PBEsol predicts that Au1 Cd2 Sn1 in F-43m has a lowest q = 0 optical phonon frequency ν_opt (minus sign if imaginary) of 41.80 cm⁻¹.

PBE predicts that elemental tantalum (Ta) in Im-3m has a density of electronic states g(E) within roughly 0.4 eV on either side of the Fermi level of 1.305 states/eV per atom, a shear modulus (VRH average) of 64.68 GPa, a modulus of elasticity (Hill average) of 174.9 GPa, a C11 of 267.4 GPa, a C12 of 161.6 GPa and a C44 of 74.00 GPa. Measurements on it find a shear modulus of 69.2 GPa (bcc), a Young's modulus of 185.7 GPa (isotropic), a C11 of 260.2 GPa (bcc, 298 K), a C12 of 154.46 GPa (cubic, single crystal, 298 K) and a C44 of 82.5 GPa (single crystal, 293 K, adiabatic).

PBE gives Ni3N in P6322 (remark: doubtful: it includes the strain energy of another functional's geometry) an E_form of 0.04 eV per atom.

r²SCAN gives antifluorite dirubidium selenide (ε_biax = -1.2% in the (001) plane) a strain energy of 1.140 meV per atom and an average in-plane stress (tensile positive) of -0.339 GPa.

PBE gives disilver sulfide (Ag2S) in Pn-3m an atomic volume of 27.5 Å³/atom. In experiments on Ag2S (P21/c), the volume is 18.90 Å³/atom (diffraction).

MACE-MPA-0 (machine-learned potential) predicts that Ge1 Pt2 Si1 in P4mm has an atomic volume of 15.3 Å³/atom.

PBEsol gives Ti2CN in R-3m (on the lattice of Hf2CN) a ⟨dNN⟩ of 2.272 Å and an average nearest-neighbor distance at the 6-coordinate Ti site of 2.279 Å.

MS2 predicts that zincblende gallium monoarsenide in F-43m (ε_biax = +3% in the (111) plane) has a strain energy of 20.09 meV per atom and an average in-plane stress (tensile positive) of 4.056 GPa.

CHGNet 0.3.0 (machine-learned potential) gives alpha-GeTe in R3m (+2% biaxial strain in the (11-20) plane) (remark: doubtful; without LO-TO splitting) an ω_max(Γ) of 66 cm⁻¹. In experiments on unstrained GeTe (rhombohedral, R3m), the highest zone-centre phonon is 140 cm⁻¹ (A1 mode, Raman).

PBEsol predicts that hexagonal palladium monotelluride has an in-plane ρλ product of 11.67 10⁻¹⁶ Ω m² and a ρ0λ along c of 6.736 10⁻¹⁶ Ω m².

PBEsol gives LiNi2Si in Fm-3m a density of electronic states g(E) within roughly 0.2 eV on either side of the Fermi level of 0.569 states/eV per atom, an avg. Fermi velocity vF of 5.241 10⁵ m/s, a shear modulus (VRH average) of 69.72 GPa, a modulus of elasticity (Hill average) of 183.3 GPa, a C11 of 202.5 GPa and a C12 of 145.9 GPa.

LDA gives cadmium metaarsenate (CdAs2O6) in P-31m (uniaxial strain ∥ [0001]: +1.5%) an atomic volume of 11.0 Å³/atom. In experiments on unstrained CdAs2O6 (P-31m), the volume is 10.91 Å³/atom (293 K, diffraction).

r²SCAN predicts that bcc vanadium metal (under 16 GPa pressure) has a density of electronic states g(E) within roughly 0.2 eV on either side of the Fermi level of 1.537 states/eV per atom, an avg. Fermi velocity vF of 4.491 10⁵ m/s, a free-carrier plasma energy averaged over all directions of 8.884 eV and a direction-averaged ρλ of 3.282 10⁻¹⁶ Ω m². Measurements on V (Im-3m) at ambient pressure find a plasma energy of 5.2 eV.

r²SCAN predicts that calcite calcium carbonate in R-3c (uniaxially strained by +3% along [0001], zero transverse strain) (remark: doubtful) has a CBM effective mass of 1.74 m₀.

Stillinger-Weber (force field) predicts that wurtzite cadmium(II) telluride in P6_3mc has a Debye temperature from elastic constants of 165.8 K. In the lab, CdTe (cubic, F-43m) shows a Debye temperature of 160 K.

LDA predicts that Ga1 N2 Y1 in P-4m2 (ε_biax = -3% in the (001) plane) has a CBM effective mass of 0.24 m₀.